r2SCAN predicts that In2GaN3 (Cc) (remark: doubtful: it includes the strain energy of another functional's geometry) has an energy relative to the Imm2 ordering of -5.903 meV/atom.
SCAN predicts that PbTiO3 (lead(II) titanate) (Pm-3m) (at the lattice parameters of PbZrO3) has a theoretical minimum vertical band gap of 2.058 eV.
PET-OMat-S (machine-learned potential) gives GeSi3C3Sn (Pm) an elastic Debye temperature θD of 608.5 K.
SevenNet-l3i5 (machine-learned potential) predicts that LaYGa2O6 (P4/mmm) (at p = 6 GPa) has a volume per atom of 11 Å3/atom.
LAK predicts that SiGe5N8 (Pm) (+1.5% biaxial strain in the (001) plane) has a theoretical bandgap of 3.3 eV.
LDA gives ZnCr2O4 (zinc chromite) (I41/amd) (remark: doubtful) a CBM effective mass of 0.92 m₀.
SCAN predicts that LiV2O4 spinel (-3% strain applied along the [001] axis) has a magnetic moment per atom of 0.4 Bohr magnetons per atom.
PBEsol predicts that half-Heusler YNiBi (F-43m) ((001)-plane biaxial strain: -3%) (remark: without LO-TO splitting) has a highest phonon wavenumber at q = 0 (without LO–TO splitting) of 206 cm^-1.
PBE predicts that Sr2RuTaO6 (P4/mmm) (remark: doubtful: it includes the strain energy of another functional's geometry) has a ΔEf of -2.4 eV atom⁻¹.
PBE predicts that WMo (Cmmm) has a distance from Mo to its farthest first-shell neighbor of 2.754 Å.
r2SCAN gives CSi3O8 (Cmmm) a hole effective mass (harmonic mean over directions) of 1.374 m₀.
PBE gives InGa5N6 (R3) ((11-20)-plane biaxial strain: -0.8%) a volume per atom of 12 Å3/atom.
PBE gives Sm3GeNiS7 (P63) a ΔEf of -1.7 eV atom⁻¹.
PET-OMat-S (machine-learned potential) gives ZrV6N7 (R-3) a ΔEf of -1.1 eV atom⁻¹.
PBE predicts that CuPt-ordered In2AsSb (remark: without LO-TO splitting) has a highest phonon wavenumber at q = 0 (without LO–TO splitting) of 195 cm^-1.
r2SCAN gives Cs3CrO3 (P213) a magnetic moment per atom of 0.4 Bohr magnetons per atom.
PBE predicts that Hf3Zr2CN4 (R3m) ((10-10)-plane biaxial strain: +2%) has a near-Fermi-level density of states (DOS, window half-width ≈ 0.2 eV) of 0.300 states/eV per atom.
PBEsol predicts that HfNF (F-43m) (remark: without LO-TO splitting) has a highest phonon wavenumber at q = 0 (without LO–TO splitting) of 549 cm^-1.
rSCAN predicts that PbSi3C3Sn (Cm) has a near-Fermi-level density of states (DOS, window half-width ≈ 0.2 eV) of 0.217 states/eV per atom.
In the lab, unstrained Ga0.5In0.5As (alloy, F-43m) shows a band gap of 0.81 eV. PBE0 gives InGaAs2 (P3m1) (on the lattice of InGaSb2) a theoretical bandgap of 0.0 eV.
PBE gives B2 MgAu ((111)-plane biaxial strain: +1.5%) (remark: without LO-TO splitting) a highest phonon wavenumber at q = 0 (without LO–TO splitting) of 196 cm^-1.
Tersoff (force field) predicts that SiO2 (silicon(IV) oxide) (P6222) (shear strain of +3.6% between the [0001] and [11-20] directions) has an elastic strain energy of -0.541 meV/atom and a shearing stress of 0.115 GPa.
r2SCAN predicts that AgCu (P3m1) ((11-20)-plane biaxial strain: -2.25%) (remark: doubtful) has an elastic strain energy of 7.510 meV/atom.
LDA (VWN) gives IrCu (P4/mmm) a near-Fermi-level density of states (DOS, window half-width ≈ 0.2 eV) of 1.480 states/eV per atom, an avg. Fermi velocity vF of 3.538 10⁵ m/s, a ħω_p (directional average) of 7.538 eV, an intraband plasma frequency ωp (E ∥ ab) of 8.107 eV, an intraband plasma frequency ωp (E ∥ c) of 6.249 eV and a ⟨ρλ⟩ (orientational average) of 4.398 10⁻¹⁶ Ω m².
HSE06@PBE predicts that AlIn2Ga3As6 (Cm) (+2.4% shear strain between [001] and [010]) has a theoretical bandgap of 0.7 eV.
MACE-MPA-0 (machine-learned potential) gives Lu2GaAlO6 (Cm) a volume per atom of 13 Å3/atom.
Measurements on Al0.5Ga1.5O3 (alloy, monoclinic beta, C2/m) find a band gap of 5.15 eV (film, XPS energy loss onset). PBE predicts that Ga3AlO6 (R3) ((0001)-plane biaxial strain: +1.6%) has a theoretical minimum vertical band gap of 3.297 eV.
PBEsol gives calcium magnesium disilicate diopside ((001)-plane biaxial strain: -2%) a theoretical bandgap of 5.4 eV.
PBEsol predicts that a two-dimensional structure of Ti4SeS7 (uniaxial strain εxx = -0.75%, x ∥ shortest lattice vector) has an electron work function of 5.7 eV.
PBEsol predicts that Hg2SSe (P-4m2) (at the lattice parameters of Cd2SSe) (remark: without LO-TO splitting) has a highest phonon wavenumber at q = 0 (without LO–TO splitting) of 238 cm^-1.
PET-MAD-S 1.6+D3(BJ) (machine-learned potential) gives TiGeO4 (P21/c) (-3% strain applied along the [100] axis) an elastic strain energy of 7.007 meV/atom and a σ (uniaxial, tension positive) of -7.474 GPa.
optB88-vdW gives Sn2SSe3 (P3m1) (on the lattice of W2SSe3) a near-Fermi-level density of states (DOS, window half-width ≈ 0.2 eV) of 0.568 states/eV per atom.